[PBE0@PBE] LaNbO4 (P-4m2, no. 115): theoretical band gap = 4.1 eV; vs expt.: LaNbO4 (monoclinic fergusonite, C2/c): band gap 4.35 eV (powder, UV-vis diffuse reflectance)
[DFT (PBEsol)] Mn5Pt3Ni2 (P4/mmm, no. 123): net magnetic moment = 2.1 μB/atom
[DFT (PBEsol)] ZnB4Ge (Pmmm, no. 47): density = 5.305 g/cm³, mean distance to the nearest neighbour = 1.994 Å, lattice constant a = 3.048 Å, lattice constant b = 3.530 Å, lattice constant c = 5.273 Å, mean distance from the Ge site to its 12 nearest neighbours = 2.497 Å
[TPSS] TiZr2N3 (P-3m1): formation energy = -1.8 eV/atom
[r2SCAN meta-GGA] ordered W0.875Mo0.125 (P-4m2, no. 115), -1% [110] uniaxial strain: volume = 16 Å³/atom
[MACE-MPA-0 (machine-learned potential)] Zr2TiVSi4 (Pmm2, no. 25), at 12 GPa: volume = 15 Å³/atom
[revTPSS] KLiBi2O6 (R32, no. 155): theoretical band gap = 0.3 eV
[HSE06@PBE] Cd4S2SeTe (Pm, no. 6), at 0.5 GPa: theoretical band gap = 1.1 eV
[DFT (PBEsol)] cubic perovskite TlCrF3: density = 7.214 g/cm³, mean distance to the nearest neighbour = 2.254 Å, lattice constant a = 4.163 Å, mean distance from the Tl site to its 12 nearest neighbours = 2.944 Å
[DFT (PBE)] Sr2H3I (P-3m1, no. 164): lowest optical phonon at the zone centre (negative if imaginary) = 67.12 cm⁻¹, mean electronic relative permittivity = 4.544, long-wavelength refractive index (mean over directions) = 2.132, birefringence (extraordinary less ordinary index) = -0.052
[r²SCAN0] InAlGa2O6 (Cm), +1.2% uniaxial strain along [100]: theoretical band gap = 4.9 eV
[DFT (PBEsol)] La3Y3TaNbO14 (P1), +1.6% biaxial strain in the (001) plane: longest distance from O to its first shell of neighbours = 2.472 Å, strain normal to the (001) plane = -0.897 %
[DFT (PBE)] YTaO4 (P-4m2): formation energy = -3.0 eV/atom; vs expt.: YTaO4 (M' monoclinic, P2/c): formation enthalpy -2067 kJ/mol (powder, 298 K, oxide melt solution calorimetry with literature oxide enthalpies)
[DFT (PBEsol)] TaMo (R-3m, no. 166): density = 13.63 g/cm³, mean distance to the nearest neighbour = 2.728 Å, lattice constant a = 3.061 Å, lattice constant c = 12.47 Å, mean distance from the Ta site to its 6 nearest neighbours = 2.728 Å
[HSE06@PBE] Al6Te3SeS2, freestanding sheet (remark: doubtful): electron affinity = 3.5 eV
[PET-MAD-S 1.6 (machine-learned potential)] Cs3RbLi2In2I12 (R3m, no. 160): elastic constant C44 = 3.50 GPa, Poisson's ratio (Hill average) = 0.291, longitudinal speed of sound in a polycrystal = 2.188 km/s, transverse speed of sound in a polycrystal = 1.188 km/s, elastic Debye temperature = 114.3 K
[PET-OMat-S (machine-learned potential)] Ga4PbSi (R3m, no. 160), +2% [0001] uniaxial strain: volume = 22 Å³/atom
[DFT (PBEsol)] HfSi5C3Ge3 (Pm, no. 6): lattice constant a = 7.431 Å, lattice constant b = 3.018 Å, lattice constant c = 8.413 Å, density = 5.223 g/cm³, mean distance to the nearest neighbour = 2.047 Å, β of the conventional cell = 105.2 °
[PET-OMat-S (machine-learned potential)] CoPdSi2 (P4/mmm, no. 123): elastic constant C44 = 17.76 GPa, Poisson's ratio (Hill average) = 0.431, longitudinal speed of sound in a polycrystal = 5.173 km/s, transverse speed of sound in a polycrystal = 1.798 km/s, elastic Debye temperature = 262.4 K
[PET-OMat-S (machine-learned potential)] quartz (SiO2) (P3_121, no. 152), (0001)-plane biaxial strain: -1.5%: energy relative to the unstrained cell = 1.823 meV/atom, mean in-plane stress, positive in tension = -1.490 GPa
[DFT (PBE)] Ag5HgSbO6 (P-31c, no. 163), (11-20)-plane biaxial strain: -1.2%: volume = 15 Å³/atom
[DFT (PBEsol)] AgCuO4 (Amm2, no. 38): longest distance from Ag to its first shell of neighbours = 2.271 Å
[HSE06 hybrid DFT] Bi2ScAlO6 (P4/mmm): theoretical band gap = 1.8 eV
[HSE06@PBE] MoSSe (P-3m1, no. 164): theoretical band gap = 1.0 eV; vs expt.: MoSSe (P3m1): optical gap 1.78 eV (film, 1 layer, 0 K, photoluminescence of the neutral exciton)
[PET-OMat-S (machine-learned potential)] Mg2YVO6 (Cc, no. 9): volume = 13 Å³/atom
[SevenNet-l3i5 (machine-learned potential)] PtAuIn2Ge2 (R-3m), +1.6% uniaxial strain along [11-20]: energy relative to the unstrained cell = 0.599 meV/atom, uniaxial stress, positive in tension = 0.531 GPa
[PBE+U] Cr3Nb5VO21 (Cm): lattice constant a = 20.49 Å, lattice constant b = 3.849 Å, lattice constant c = 12.06 Å, β of the conventional cell = 121.0 °
[r2SCAN meta-GGA] α-Ga2O3, (0001)-plane biaxial strain: +1.2%: energy relative to the unstrained cell = 4.446 meV/atom, mean in-plane stress, positive in tension = 5.923 GPa
[PET-MAD-S 1.6 (machine-learned potential)] KCaCO3F (P-6m2): volume = 14 Å³/atom; vs expt.: volume 14.32 Å³/atom (293 K, diffraction)
[rev-vdW-DF2] h-BN (P6_3/mmc, no. 194), (0001)-plane biaxial strain: -2% (remark: doubtful): hole mass (harmonic mean over directions) = 1.129 m_e
[DFT-LDA] WV3Se7Te (P3m1, no. 156): theoretical band gap = 0.0 eV
[r²SCAN+rVV10] AlBN2 (P-6m2, no. 187) (remark: doubtful: it includes the strain energy of another functional's geometry): formation energy = -0.6 eV/atom